DFT results

formula  symmetry  case  measured  theory  result
FePtNi₂  Pmmm  -0.8% biaxial strain in the (001) plane  -  DFT (PBEsol)  cell length a 2.579 Å; cell parameter along the b axis 3.489 Å; unit-cell edge length c 5.261 Å; crystallographic density Dx 12.92 g cm⁻³; mean distance to the closest neighbouring atom 2.493 Å; min. Ni–1NN distance 2.451 Å
NbSeTe  -  free-standing 2D crystal, +2% biaxial strain in its plane  -  r2SCAN meta-GGA  WF 5.4 eV
beta-cobalt aluminide  -  at 12 GPa  CoAl (B2, Pm-3m) at ambient pressure: density = 6.14 g/cm³ (from lattice parameters); CoAl (CsCl type, Pm-3m) at ambient pressure: a = 2.855 Å  DFT (PBEsol)  cell length a 2.771 Å; crystallographic density Dx 6.703 g cm⁻³; mean distance to the closest neighbouring atom 2.400 Å; min. Al–1NN distance 2.400 Å; largest Al–ligand distance in the first coordination shell 2.400 Å; change in cell volume -5.354 %
CoPtNi₂  C2/m  -  -  optB86b-vdW  net spin moment 0.8 μB/atom
Cd3Mg5  Pmm2  -  -  PET-MAD-S 1.6 (machine-learned potential)  ΔHf -0.1 eV atom⁻¹
rock-salt AlSb  Fm-3m  -  AlSb (F-43m): volume = 28.86 Å³/atom (diffraction)  revPBE+D3(BJ)  average volume per atom 22 Å³/atom
hcp niobium  P6₃/mmc  -  Nb (Im-3m): volume = 18.07 Å³/atom (diffraction)  revPBE  average volume per atom 19 Å³/atom
Au₂AgIn₃Sn₆  Cm  -  -  DFT (PBEsol)  DOS within ~0.4 eV of EF 0.413 states/eV per atom
MoReS₄  P6̄m2  at 0.5 GPa  -  rev-vdW-DF2  calculated energy gap 0.0 eV
W₄Mo₃  Fmmm  -0.5% biaxial strain in the (001) plane  -  vdW-DF-cx  DOS within ~0.2 eV of EF 0.537 states/eV per atom
YMo₄N₅  P4/mmm  -1.5% uniaxial strain along [001]  -  DFT (PBE)  calculated energy gap 0.0 eV
InGaS₂  I222  -  -  DFT (PBE)  ΔHf -0.5 eV atom⁻¹